First-principles data

Q: What does HISS give for Zr2Hf4Mg3N3 (P-1)?
A: The computed electronic band gap is 0.0 eV.

Task: estimate the HSE06 result for VSi2I6 (C2/m).
Answer: computed electronic band gap 2.1 eV

Q: What does DD-r2SCANH give for AuAlS2 (C2/c) (+1.5% biaxial strain in the (001) plane)?
A: The computed electronic band gap is 1.9 eV.

Q: What does M05-2X give for CsMg2Cd2As3 (P4mm)?
A: The computed electronic band gap is 3.7 eV.

Q: What does rev-vdW-DF2 give for Sr6SiGeO2 (Imm2) (pressurized to 0.5 GPa) (remark: doubtful: the cell isn't fully relaxed)?
A: The computed electronic band gap is 0.1 eV.

Task: estimate the HISS+SOC result for LuBaTe2 (R-3m) (using the BaLaTe2 cell parameters).
Answer: computed electronic band gap 0.0 eV

Q: What does r2SCAN give for Cd2GeSiAs4 (I-4)?
A: The computed electronic band gap is 0.6 eV.

Task: estimate the HSE03+SOC result for PbGe (Imm2).
Answer: computed electronic band gap 0.0 eV

Task: estimate the GLLB-SC result for Ba5Te3SSe (Cm) (+5.4% shear deformation between [001] and [010]).
Answer: computed electronic band gap 3.2 eV

Q: What does PBE0 give for zinc-blende CdSe (F-43m) (+1.5% uniaxial strain along [110])?
A: The computed electronic band gap is 2.1 eV.
Measurements on unstrained CdSe (sphalerite, F-43m) find a band gap of 1.7 eV (300 K, direct).

Task: estimate the PBEsol result for TaSi2 (Cmcm) (using the HfSi2 cell parameters).
Answer: computed electronic band gap 0.0 eV
Measurements on unstrained TaSi2 (P6222) find a band gap of 0 eV (a metal, no gap).

Q: What does HSE06 give for PdNbS2 (P-6m2)?
A: The computed electronic band gap is 0.0 eV.

Q: What does DD-RSH-CAM+SOC give for AuPS2 (Cm) (+2.4% uniaxial strain along [001], other dimensions held)?
A: The computed electronic band gap is 0.9 eV.

Task: estimate the HISS result for Sn4SrSe5 (Immm).
Answer: computed electronic band gap 0.6 eV

Task: estimate the HSE06 result for MgSO4 (Cmcm).
Answer: computed electronic band gap 7.9 eV

Q: What does HSE06 give for β-Mo2ZrO8 (ε_[100] = -2%, uniaxial)?
A: The computed electronic band gap is 4.4 eV.

Q: What does vdW-DF2 give for Ge2BiInTe5 (Cm)?
A: The computed electronic band gap is 0.4 eV.

Q: What does GLLB-SC give for CdHgZn4S4Se2 (Cm)?
A: The computed electronic band gap is 1.8 eV.

Task: estimate the HSE06+D3(BJ) result for TiSnPtS6 (R3) (+1.2% biaxial strain in the (0001) plane).
Answer: computed electronic band gap 1.0 eV

Task: estimate the WC result for Pb2SSe (I41/amd) (pressurized to 2 GPa).
Answer: computed electronic band gap 0.2 eV
As measured, PbS0.5Se0.5 (alloy, Fm-3m) at ambient pressure has a band gap of 0.33 eV (300 K).

Q: What does HSE06+D3(BJ) give for Pd2SiGeS8 (P-1)?
A: The computed electronic band gap is 1.1 eV.

Task: estimate the HSE06 result for ZnMgS2 (I-42d) (pressurized to 2 GPa).
Answer: computed electronic band gap 4.1 eV

Q: What does r2SCAN give for Ni2LaB2 (C2/c)?
A: The computed electronic band gap is 0.0 eV.

Task: estimate the HSE06 result for Sn2AlTaO6 (R-3).
Answer: computed electronic band gap 2.8 eV

Q: What does RS-DDH+SOC give for Mg5SSeTe3 (R3m) (ε_[0001] = +1.6%, uniaxial)?
A: The computed electronic band gap is 2.6 eV.

Q: What does HSE06 give for ScTlSnBr6 (P312) (+1.5% uniaxial strain along [1-100], other dimensions held)?
A: The computed electronic band gap is 3.6 eV.

Task: estimate the GW (G₀W₀@r2SCAN) result for Hg2Mg4SeTe5 (P3m1).
Answer: computed electronic band gap 0.8 eV

Q: What does WC give for CaLu2SnO6 (R3)?
A: The computed electronic band gap is 3.2 eV.

Task: estimate the r2SCAN result for Ga6ZnCd (P4/mmm).
Answer: computed electronic band gap 0.0 eV

Q: What does GLLB-SC give for GaIn2P2As (I-4m2) (under biaxial strain of +3% in the (001) plane)?
A: The computed electronic band gap is 0.9 eV.

Q: What does WC give for Sc2HfAg (P4/mmm)?
A: The computed electronic band gap is 0.0 eV.

Task: estimate the HSE06 result for BiAg2KCl6 (R-3).
Answer: computed electronic band gap 4.5 eV